Calculations on a two-dimensional crystal of zinc thioaluminate (180°-twisted bilayer, S-on-S stacking) with vdW-DF-cx (remark: doubtful) yield a work function of 3.11 eV.
With r2SCAN, we obtain for WVSe2Te2 (space group P3m1) (remark: doubtful: it includes the strain energy of another functional's geometry) an energy of formation of -0.43 eV per atom.
Calculations on AgCuSn (space group I4/mmm) with MACE-MPA-0 (machine-learned potential) yield an energy of formation of 0.04 eV per atom.
With PBE, we obtain for rutile hafnia a volume of 12.5 Å³ per atom. Experiment gives HfO2 (P21/c) a volume of 11.53 Å³/atom (diffraction).
With PBE+D3(BJ), we obtain for Mo2SSeTe2 (space group P3m1) a lattice constant a of 3.352 Å, a lattice constant c of 12.98 Å, a density of 7.339 g/cm³, a mean distance to the nearest neighbour of 2.556 Å and a mean distance from Mo to its 6 nearest neighbours of 2.595 Å.
Calculations on ordered Nb0.5Ta0.5Si2 (space group F222) with PET-OMAD-S (machine-learned potential) yield a volume of 14.4 Å³ per atom.
Calculations on Ba2F2BrCl (space group P4mm) (SL with (m, n) = (1, 1)) with PET-MAD-S 1.6 (machine-learned potential) yield an energy of formation of -3.59 eV per atom.
Calculations on InBN2 (space group P3m1) with LDA yield a hole mass (harmonic mean over directions) of 0.381 m_e.
With LDA, we obtain for CsKSn2P2 (space group P3m1) (2 + 2 superlattice) a theoretical band gap of 0.54 eV.
Calculations on YTlOSe (space group Pmm2) with PBE yield a lattice constant a of 3.818 Å, a lattice constant b of 4.628 Å, a lattice constant c of 6.710 Å, a density of 5.438 g/cm³, a mean distance to the nearest neighbour of 2.503 Å and a mean distance from Tl to its 4 nearest neighbours of 2.991 Å.
With r2SCAN, we obtain for Nb2Mo2W2IrPt (space group P1) (SL with (m, n) = (2, 2)) a density of 14.65 g/cm³, a mean distance to the nearest neighbour of 2.571 Å, a lattice constant a of 5.031 Å, a lattice constant b of 5.038 Å, a lattice constant c of 5.064 Å and a mean distance from Mo to its 14 nearest neighbours of 2.931 Å.
Calculations on a sheet of PbCl2 (two layers, parallel, Cl over Pb) with rev-vdW-DF2 yield a theoretical smallest direct gap of 3.246 eV.